According to r²SCAN, cubic Ti4Zn2O in Fd-3m has a density of 5.84 g/cm3, a ΔE vs. competing phases of 37 meV/atom, a cohesion energy of 4.47 eV per atom and an electronic density of states at the Fermi level N(EF) of 0.52 per eV per atom.
At the r²SCAN level, Ta5N6 in P63/mcm shows a density of 13.53 g/cm3, a ΔE vs. competing phases of 18 meV/atom, a cohesion energy of 7.54 eV per atom and an electronic density of states at the Fermi level N(EF) of 0.35 per eV per atom.
According to r²SCAN, TiRh2Cu in P4/mmm has a K0 of 220 GPa.
According to the RPA on a reaction (on r²SCAN's orbitals, with some energies from r²SCAN), orthorhombic ZnSn2O5 in Cmcm (reaction: release_O2) (remark: from its rivals) has a RPA O2 release energy of 5.86 eV per molecule.
At the PBEsol level, the (0 2 1) facet of monoclinic Mg2Ni7 in C2/m shows a vacuum work function of 4.45 eV.
At the r²SCAN level, K2ZnO2 in Ibam shows a K0 of 52 GPa.
According to r²SCAN, cubic MgCr2Se4 in Fd-3m has a V/N of 22.0 Å³ per atom.
According to r²SCAN, hexagonal EuNi2Ga3 in P6/mmm has a G-modulus of 55.5 GPa and an E of 142 GPa.
According to HSE06, with r²SCAN's spin-orbit correction, ScIn3S6 in R3 has a theoretical band gap Eg in the photovoltaic cell of 2.37 eV.
At the r²SCAN level, orthorhombic ZrMnGe in Pnma shows a G-modulus of 86 GPa and an E of 208 GPa.
According to HSE06, trigonal Li3LaAs2 in P-3m1 has a theoretical smallest direct gap of 1.36 eV, a density of 4.48 g/cm3 and a ΔE vs. competing phases of -23 meV/atom.
According to r²SCAN, monoclinic Ra2CoNi4Si4 in C2/m has a V/N of 18.9 Å³ per atom.
According to r²SCAN, tetragonal Y3Ru2Cd in P4/mmm has a density of 7.38 g/cm3, a ΔE vs. competing phases of -6 meV/atom and an electronic density of states at the Fermi level N(EF) of 0.61 per eV per atom.
At the HSE06 level, rhombohedral CaAgF3 in R3c shows a theoretical smallest direct gap of 4.38 eV.
At the r²SCAN+rVV10 level, monoclinic Sc2(SeO3)(SeO4)(TeO3) in P21/c shows a theoretical energy band gap of 4.25 eV.
At the r²SCAN level, monoclinic Sr4GeBr4 in C2/m shows a V/N of 36.8 Å³ per atom.
At the PET-OMat corrected by r²SCAN, by classical dynamics at 300 K level, tetragonal SnVO4 in I41md (temperature: 1200) shows a coefficient of linear thermal expansion (CLTE) at 300 K from MD simulations using a DFT-corrected machine-learning potential of 8.7 ×10⁻⁶ K⁻¹.
At the r²SCAN+D4 level, alpha-antimony(III) telluride shows a net spin moment of 0.00 μB/atom.
At the r²SCAN level, trigonal Co5Al6 in P-3m1 shows a largest atomic magnetic moment of 0.71 μ_B, a μ_0M_s of 0.00 T, an absolute DOS spin polarization at EF of 0.00 % and a FM stabilisation energy against the most favourable competing order of -6 meV per magnetic atom.
According to r²SCAN, rhombohedral MgGe(BO3)2 in R-3 has a G-modulus of 107 GPa and an E of 265 GPa.
At the r²SCAN+U level, tetragonal CrGeO4 in I41md shows a G-modulus of 137 GPa and an E of 348 GPa.
At the r²SCAN level, orthorhombic Cu2ZnSe2S in Cmc21 shows a G-modulus of 17 GPa and an E of 46.3 GPa.
According to r²SCAN, the (210) surface of Fe3Al in Fm-3m has a specific surface energy of 2.20 J m-2.
According to r²SCAN, hexagonal Pd2HfGa in P63/mmc has a net spin moment of 0.00 μB/atom.
At the HSE06 level, monoclinic manganese metasilicate in C2/c shows a V/N of 11.8 Å³ per atom. When MnSiO3 (P-1) is measured, the volume is 11.60 Å³/atom (diffraction).
According to PBEsol+DMFT at 600 K, paramagnetic, monoclinic Co3(C2O4)(SeO3)2 in C2/m has a largest single-axis instantaneous local moment from dynamical mean-field theory of 2.91 μ_B, a largest PM-state long-lived site magnetic moment along one axis calculated with DMFT of 2.89 μ_B and a DMFT band gap in the paramagnetic phase of 2.02 eV.
At the the RPA on formation and cohesion (on r²SCAN's orbitals) level, hexagonal HfNiAl in P-62m shows a RPA atomization energy per atom of 5.22 eV per atom and a RPA-calculated E_form of -0.61 eV per atom.
At the r²SCAN level, monoclinic Ti5O2 in C2/c shows a K0 of 177 GPa.
At the r²SCAN level, Ba2VO4 in P21/c (remark: the magnetic order is undecided) shows a net spin moment of 0.14 μB/atom.
At the r²SCAN+U level, tetragonal Mg6ZnMnO8 in P4/mmm shows a density of 4.25 g/cm3 and a ΔE vs. competing phases of 26 meV/atom.
At the r²SCAN, harmonic level, thiospinel copper thiochromite shows a r2SCAN wavenumber of the lowest Γ-point optical phonon (negative when imaginary) of 121 1/cm, an ω_max(Γ) (r2SCAN, no LO-TO splitting) of 384 1/cm, a minimum r2SCAN phonon frequency at cell-doubling zone-boundary points (negative if imaginary) of 75 1/cm, a largest-magnitude imaginary frequency in the r2SCAN phonon spectrum (shown as negative, 0 if none) of 0 1/cm, a phonon cutoff frequency from r2SCAN of 384 1/cm and a first moment of the normalized r2SCAN phonon density of states of 236 1/cm.
At the HSE06 level, orthorhombic GaOF in Pnma shows a theoretical smallest direct gap of 4.72 eV.